DFT results

DFT-PBE gives MoRu$_9$ (P-6m2) a mean density of states in a window of roughly ±0.2 eV centred on E$_F$ of 0.865 states/eV per atom.
DFT-PBEsol gives rhombohedral Al4C3 (R-3m) (+3% biaxial strain in the (0001) plane, other dimensions held) a mean nearest-neighbor separation of 1.995 Å, a shortest C–X distance (X in the first shell) of 1.930 Å and a maximum first-shell bond length around carbon of 2.222 Å.
rigid-ion Morse (force field) gives orthorhombic perovskite BaTiO$_3$ (remark: doubtful) a volume per atom of 13 Å³ per atom. In experiments on it, the volume is 12.85 Å³/atom (diffraction).
DFT-PBE gives Sr2BiNbO6 (P4/mmm) (remark: doubtful: it includes the strain energy of another functional's geometry) a formation energy from the elements of -2.2 eV/atom.